Q: What does r2SCAN meta-GGA give for CsGaHP3O10 [C2]?
A: The volume is 14.3 Å³ per atom.
Experimentally, it has a volume of 14.22 Å³/atom (295 K, diffraction).

Q: What does r2SCAN meta-GGA give for RePbO3 [R-3c]?
A: The volume is 12.7 Å³ per atom.